Benchmark for Na3Pr(BO3)2 (P21/c)

Volume. Measurements give 12.51 Å³/atom (293 K, diffraction). Calculations give 12.42 Å³/atom with r2SCAN meta-GGA.